{"formula": "V7PbO12", "sg": "C2/m", "xc": "PBE+U", "energy of formation [eV/atom]": -2.3}
{"formula": "InAl2P2As", "sg": "Imm2", "xc": "PBEsol", "energy of formation [eV/atom]": -0.4}
{"formula": "Mo2SeTe3", "sg": "P3m1", "xc": "PBE", "remark": "doubtful: it includes the strain energy of another functional's geometry", "energy of formation [eV/atom]": -0.3}
{"formula": "KIn2Ga", "sg": "F-43m", "xc": "PBEsol", "energy of formation [eV/atom]": 0.0}
{"formula": "rock-salt InAs", "xc": "PBE+D3(BJ)", "energy of formation [eV/atom]": -0.1, "lab value": "InAs (F-43m): formation enthalpy -59.99 kJ/mol (298 K, tin solution calorimetry)"}
{"formula": "delta-MoN", "sg": "P63mc", "xc": "PET-MAD-S 1.6 (machine-learned potential)", "energy of formation [eV/atom]": -0.5, "lab value": "MoN (phase not stated): formation enthalpy -17 kcal/mol"}
{"formula": "Tl2SiSe3", "sg": "P-1", "xc": "LDA", "remark": "doubtful: it includes the strain energy of another functional's geometry", "energy of formation [eV/atom]": -0.4}
{"formula": "NbN", "sg": "Fm-3m", "xc": "MACE-MPA-0 (machine-learned potential)", "energy of formation [eV/atom]": -0.9, "lab value": "NbN (phase not stated): formation enthalpy -56.2 kcal/mol (298 K)"}
{"formula": "SrSi6N8", "sg": "Imm2", "xc": "PBEsol+D3(BJ)", "energy of formation [eV/atom]": -1.5}
{"formula": "MoSnSi", "sg": "P3212", "xc": "r²SCAN+D3(BJ)", "energy of formation [eV/atom]": 0.0}
{"formula": "ZnGe2SiO5", "sg": "P3m1", "xc": "SevenNet-0 (machine-learned potential)", "remark": "doubtful: it includes the strain energy of another functional's geometry", "energy of formation [eV/atom]": -1.3}
{"formula": "Ge2Sb2Te5", "sg": "P1", "case": "P1 order with 56% unlike pairs", "xc": "PBE", "energy of formation [eV/atom]": -0.1, "lab value": "Ge2Sb2Te5 (layered tetradymite-like, P-3m1): formation enthalpy -96.16 kJ/mol (298 K, silver-saturated, extrapolated from 455-505 K, EMF of galvanic cells)"}